Calculations on gallium niobate (GaNbO$_4$) [Cmmm, No. 65] with r2SCAN (remark: doubtful: it includes the strain energy of another functional's geometry) yield a formation energy of -2.5 eV/atom. With PW91, we obtain for Mn1 O4 W1 [Cmmm, No. 65] a density of states within about 0.2 eV of the Fermi level of 0.338 states/eV per atom, a spin polarisation near the Fermi level of 38.29 % and a largest spin moment on one atom of 3.617 μB. Measurements on Mn1 O4 W1 (wolframite, monoclinic P2/c) find an ordered moment of 4.5 μB (for Mn, 9 K, neutron diffraction). Calculations on Co1 Na2 O4 Pb1 [C2/m, No. 12] with PET-OMat-S (machine-learned potential) yield a lowest optical phonon at the zone centre (negative if imaginary) of 123.6 cm⁻¹. With GFN1-xTB (tight binding), we obtain for ordered Ga$_{0.5}$Al$_{0.5}$P [Cm, No. 8] an energy relative to the Cm order with 44% unlike pairs of -4.580 meV/atom.